At the PBE0 level, ordered Al0.25In0.75P (P-43m) (-3% uniaxial deformation along [111]) shows a calculated band gap of 2.62 eV. In the lab, Al0.25In0.75P (alloy, P63mc) shows a band gap of 2.05 eV (nanostructure, 300 K, cathodoluminescence).

At the MS-B86bl level, In3P2As (Pmn21) shows a calculated band gap of 0.43 eV.

According to PBEsol+D3(BJ), CaLiSn (I4/mmm) has a calculated band gap of 0.00 eV.

According to evGW@r2SCAN, NaAlAsH (P63mc) has a calculated band gap of 3.50 eV.